Simulation summary

Formula	Symmetry	System	Functional	Remark	Work function [eV]	measured
Ta6Mo (001)	No. 12	film thickness 7.2 Å	r2SCAN meta-GGA	-	3.8	-
HfZrSe2Te2	P2/m	sheet, 2 layers	r2SCAN+D3(BJ)-ATM+SOC	doubtful	5.0	-
MnFe2Si	Fm-3m	(110) surface, 5.8 Å film	DFT (PBEsol)	-	4.9	-
bcc Au (110)	-	film thickness 11.7 Å	AM05	-	5.2	Au (fcc, Fm-3m): work function 5.37 eV ((110) face)
PtSeTe (11-20)	No. 156	film thickness 5.9 Å	DFT (PBEsol)	-	5.3	-
Ta6C2N (11-20)	No. 149	film thickness 5.4 Å	DFT (PBE)	-	3.8	-
L1₁-ordered PtCu (11-20)	-	film thickness 9.5 Å	DFT (PBEsol)	-	4.9	-
FeB-type TiSi (001)	-	film thickness 12.5 Å	DFT (PBE)	-	4.1	-
Zr2Zn (100)	No. 139	film thickness 4.9 Å	DFT-LDA	-	3.7	-
hcp Cu (0001)	No. 194	film thickness 10.3 Å	DFT (PBEsol)	-	5.0	Cu (phase not stated): work function 4.65 eV (polycrystal or average over low-index faces)
FeCo3	-	film, in (001) orientation,, film thickness ~8 Å, {111}-oriented with respect to the parent cubic axes, Cu in place of the outermost Fe	DFT (PBEsol)	-	5.0	-
TaW2Ge2Si4 (010)	No. 8	film thickness 4.6 Å	r2SCAN meta-GGA	-	4.5	-
InGaSb2 (010)	No. 8	film thickness 11.4 Å	DFT (PBEsol)	-	4.3	-
L12 ScAl3 (111)	-	film thickness 9.4 Å	r2SCAN meta-GGA	-	4.4	-
NiSi	-	(001) film, about 8 Å thick, with Al for the outermost Si	DFT (PBEsol)	-	4.1	-
rutile VO2 (100)	No. 136	film thickness 6.8 Å	DFT-LDA	-	5.9	VO2 (P21/c): work function 4.81 eV